A 2D form of CdMn2Br6 [P-31m, No. 162] (N = 2 layers) was studied in DFT-HSE06, where its largest spin moment on one atom equals 4.566 μB. Within r2SCAN+D4, CuZnF5 [C2/c, No. 15] (remark: not the ground state) is found to have a largest spin moment on one atom of 1.232 μB. Within DFT-PBEsol, the (0001) face of rhombohedral neodymium oxyfluoride (thickness t = 19.5 Å) (remark: doubtful: the run may have ended in a false, metastable or unconverged electronic or spin state) is found to have a largest spin moment on one atom of 2.894 μB. Palladium-site ruthenium in L12 FePd3 (1 out of 24) was studied in DFT-r2SCAN, where its largest spin moment on one atom equals 3.471 μB. The (100) face of Mn2ZrWO8 [Cmmm, No. 65] (thickness t = 9.7 Å) was studied in DFT-r2SCAN (remark: not the ground state), where its largest spin moment on one atom equals 4.180 μB. K2RuF2Cl4 [C2/m, No. 12] was studied in r2SCAN+rVV10, where its largest spin moment on one atom equals 1.297 μB. Within DFT-r2SCAN, a neutral missing magnesium atom in MgCo [Fd-3m, No. 227] (24-atom host supercell) is found to have a largest spin moment on one atom of 1.935 μB. Within DFT-r2SCAN, germanium-site tantalum in phenacite-type germanium nitride (1 out of 12) (remark: doubtful) is found to have a largest spin moment on one atom of 0.330 μB. Zn substituting for Ga (site 1 of 6) in Ga2TeS [Cm] (1 in 18) was studied in RS-DDH, where its largest spin moment on one atom equals 0.154 μB. Within PBEsol+U, MgCoCrS4 [Imma, No. 74] is found to have a largest spin moment on one atom of 3.104 μB. Within DFT-HSE06, the (001) face of PaCl4 (protactinium tetrachloride) [I41/amd, No. 141] (thickness t = 13.1 Å) is found to have a largest spin moment on one atom of 0.913 μB. Within DFT-r2SCAN, Sr2MnAsO6 [I4/m, No. 87] is found to have a largest spin moment on one atom of 3.414 μB. Magnéli phase Ti6O11 [P-1, No. 2] was studied in HISS, where its largest spin moment on one atom equals 0.643 μB. Nb substituting for Si in alpha-quartz SiO2 [P3221] (1 in 9) was studied in DFT-PBEsol (remark: doubtful: differences from other cells or methods may come from unequal k-meshes, smearings or other settings), where its largest spin moment on one atom equals 0.428 μB. As measured, KFeF3 (Pm-3m) has an ordered moment of 4.42 μB (for Fe). Within DFT-HSE06, cubic perovskite potassium iron(II) fluoride is found to have a largest spin moment on one atom of 3.743 μB. Within r2SCAN+rVV10, the (10-11) surface of SrMn2F6 [P-31m] (10.5 Å film) (remark: doubtful: the result may have an error that comes from the set-up or the analysis) is found to have a largest spin moment on one atom of 4.421 μB.